Simulation summary

AgSr<sub>2</sub>Si<sub>3</sub> [Fmmm, orthorhombic] by r2SCAN meta-GGA => density of states at the Fermi energy 0.12 per eV per atom
C<sub>6</sub>H<sub>11</sub>NO<sub>2</sub> [P2<sub>1</sub>/c, monoclinic] by r2SCAN+rVV10 => number of electrons in occupied 2p states per N atom 3.8, nitrogen 2p band centre (filled states only, valence band top at zero) -5.06 eV
Ba<sub>2</sub>C [P4/mmm, tetragonal] by r2SCAN meta-GGA => Ba 5d contribution to N(E<sub>F</sub>) in states per eV per Ba atom 0.77, C 2p contribution to N(E<sub>F</sub>) in states per eV per C atom 0.19
Ba4SiI3 [P2/c] by r2SCAN+rVV10 => mean atoms-in-molecules (AIM) basin volume for Ba 31.8 Å³, mean atoms-in-molecules (AIM) basin volume for Si 52.7 Å³, mean atoms-in-molecules (AIM) basin volume for I 53.7 Å³
Hg<sub>3</sub>Cu<sub>6</sub>As<sub>4</sub>S<sub>12</sub> [R3, rhombohedral] by r2SCAN meta-GGA => volume 20 Å³ per atom; vs lab value: volume = 20.43 Å³/atom (diffraction)
CeCuOSe [P4/nmm] by r2SCAN meta-GGA => magnetization 0.16 T
Pr<sub>2</sub>AlGe<sub>6</sub> (praseodymium aluminum germanide) [C2/m] by r2SCAN meta-GGA => C<sub>44</sub> 54.3 GPa, C<sub>55</sub> 48.7 GPa, C<sub>66</sub> 50.4 GPa, C<sub>15</sub> 2.9 GPa, C<sub>25</sub> -1.0 GPa, C<sub>35</sub> -1.6 GPa
CaYCuTe3 [P21/m] by r2SCAN+rVV10 => calculated E<sub>g</sub>^dir 0.62 eV, calculated band gap in the presence of spin-orbit coupling 0.49 eV
TcCdF<sub>6</sub> [R-3, rhombohedral] by r2SCAN meta-GGA => m<sub>e</sub>* (DOS) 4.4 m₀, conduction-band effective DOS at room temperature 2.3e+20 cm⁻³, gap to the next-higher conduction band in the same spin channel 0.12 eV, energy of the opposite-spin conduction band minimum above the CBM 0.83 eV, effective mass of holes 8.9 m₀, m*<sub>DOS</sub>,h 9.3 m₀
Rb3NiO3 [C2/m] by r2SCAN+U => volume 20 Å³ per atom
LaPt2Ge2 [P21/c] by r2SCAN meta-GGA => C<sub>44</sub> 37.4 GPa, C<sub>55</sub> 56.7 GPa, C<sub>66</sub> 57.6 GPa, C<sub>15</sub> 1.8 GPa, C<sub>25</sub> 0.4 GPa, C<sub>35</sub> 0.1 GPa
Ir<sub>2</sub>ScY<sub>2</sub> [C2/m, monoclinic] by r2SCAN meta-GGA => density of states at the Fermi energy including spin-orbit interaction 0.52 per eV per atom, cohesive energy per atom with spin-orbit coupling (SOC) 5.83 eV per atom
AlEuBa<sub>2</sub>O<sub>5</sub> [P2<sub>1</sub>, monoclinic] by r2SCAN meta-GGA => b-axis hole effective mass 2.2 m₀, effective mass of holes in a direction inclined at 12° to [10−1] 6.1 m₀, effective mass of holes in a direction inclined at 10° to [101] 17 m₀
Fe<sub>3</sub>Y<sub>2</sub> [Cmce, orthorhombic] by r2SCAN meta-GGA => worst-axis resistivity scaling figure of merit ρ<sub>0</sub> × λ 86.9 ×10⁻¹⁶ Ω m²
Al<sub>3</sub>Pd<sub>4</sub>La<sub>2</sub>Ge [P-4m2, tetragonal] by r2SCAN meta-GGA => volume-normalized absorption cross section of a small nanosphere in water (400–700 nm) 29 μm²/μm³, volume-normalized absorption cross section of a small nanosphere in water (700–1350 nm) 5.1 μm²/μm³
LaBaLiSe<sub>3</sub> [Cmcm, orthorhombic] by r2SCAN+rVV10 shifted to the HSE06 gap => RI at 589 nm (along a) 2.58, refractive index along the b axis at 589 nm 2.48, real part of the refractive index for E ∥ c at 589 nm 2.51
Y4Pd12Cu [Im-3m] by r2SCAN meta-GGA => density of states at the Fermi energy 0.27 per eV per atom
MnCdO<sub>2</sub>Cl [P2<sub>1</sub>/m, monoclinic] by HSE06 hybrid DFT => max. abs. magnetic moment per Mn atom (within atomic spheres) 3.21 μB
GeP [Cmc2<sub>1</sub>, orthorhombic] by r2SCAN+rVV10 => number of electrons in occupied 4s states per Ge atom 1.3, germanium 4s band centre (filled states only, valence band top at zero) -9.49 eV, number of electrons in occupied 4p states per Ge atom 2.5, number of electrons in occupied 3p states per P atom 3.5, phosphorus 3p band centre (filled states only, valence band top at zero) -3.29 eV
Pb<sub>2</sub>Cl<sub>3</sub>F [C2/m, monoclinic] by r2SCAN+rVV10 => m<sub>e</sub>* at 4° from a 0.43 m₀, electron effective mass m<sub>e</sub>* along the b direction 0.93 m₀, m<sub>e</sub>* (4° from c*) 3.0 m₀
U<sub>2</sub>AgTl<sub>3</sub>Se<sub>6</sub> [C2/m, monoclinic] by HSE06 hybrid DFT => calculated E<sub>g</sub>^dir 1.77 eV
PaInBa<sub>2</sub>O<sub>6</sub> [Fm-3m, cubic] by HSE06 hybrid DFT => calculated band gap 5.2 eV
Zn<sub>4</sub>Cu<sub>2</sub>Ca<sub>3</sub> [C2/m, monoclinic] by r2SCAN meta-GGA => number of electrons in occupied 3d states per Cu atom 9.9, occupied Cu 3d band center relative to the Fermi level -3.00 eV, number of electrons in occupied 3d states per Zn atom 10, occupied Zn 3d band center relative to the Fermi level -7.38 eV
Zn<sub>7</sub>Sc<sub>2</sub> [Cmcm, orthorhombic] by r2SCAN meta-GGA => Drude plasma frequency 3.02 eV, rms band velocity at the Fermi level 4.02 ×10⁵ m/s, product of electrical resistivity ρ and carrier mean free path λ 24.2 ×10⁻¹⁶ Ω m², lowest plasma frequency ω<sub>p</sub> 2.85 eV, ħω_p (max) 3.20 eV, ρλ product along the best axis 20.7 ×10⁻¹⁶ Ω m²